Computed values

C6FCl2N3O6 in C2, #5, under 1.5 GPa pressure by CAM-B3LYP => theoretical smallest direct gap 6.671 eV
C7H5Br2NO2 in P-1, #2, under 2 GPa pressure by DD-RSH-CAM => theoretical smallest direct gap 4.975 eV
LaAuSe2 in Pc, #7, using the LaAuS2 cell parameters by revM06 (remark: doubtful: a control may not isolate what it is meant to, or may not be quite as described) => theoretical smallest direct gap 3.591 eV
Cd2AlBiO6 in R3, on the lattice of Cd2GaBiO6 by r2SCAN0 => theoretical smallest direct gap 2.704 eV
Ag2CdGeS3Se in Cm, #8 by HSE06 => theoretical smallest direct gap 1.414 eV
double perovskite strontium aluminum tantalate, (110) biaxial strain, ε = +0.5% by r2SCAN0 => theoretical smallest direct gap 6.191 eV, median energy of the optical transitions 12.35 eV
ordered Cd0.75Zn0.25S0.75Te0.25 in P3m1, #156, uniaxial [11-20] strain of +2% by HSE06 => theoretical smallest direct gap 0.593 eV
ordered Si0.5Ge0.5 in P-6m2, #187, (10-10) biaxial strain, ε = +0.75% by HSE06 => theoretical smallest direct gap 1.423 eV, energy relative to the unstrained cell 1.430 meV/atom, mean in-plane stress, positive in tension 1.496 GPa
C7H3F2As in P21/m by HSE06+D3(BJ) => theoretical smallest direct gap 3.260 eV, hole mass (harmonic mean over directions) 2.702 m_e
BaF2 (barium fluoride) in P4/nmm, #129 by r2SCAN => theoretical smallest direct gap 7.058 eV [measured: BaF2 (Fm-3m): smallest direct gap 11.0 eV (far-UV reflectance)]
Cd5S4Te in I-4 by DD-RSH-CAM => theoretical smallest direct gap 2.075 eV [measured: CdS0.8Te0.2 (alloy, wurtzite, P63mc): optical gap 2.0 eV (film, direct allowed transition, optical transmission)]
La4PdO7 in C2/m, #12, uniaxial [100] strain of -4.5% by HSE06 => theoretical smallest direct gap 2.319 eV
In3VO4 in Imm2, #44 by r2SCAN => theoretical smallest direct gap 1.272 eV
Na2TlPSe4 in I-42m, #121 by HSE06 => theoretical smallest direct gap 2.867 eV
SrAlGeH in P3m1, #156 by LDA => theoretical smallest direct gap 1.349 eV
wolframite indium tantalate in P2/c, #13, (001) biaxial strain, ε = -0.5% by HSE06 => theoretical smallest direct gap 5.507 eV, energy relative to the unstrained cell 0.709 meV/atom, mean in-plane stress, positive in tension -1.580 GPa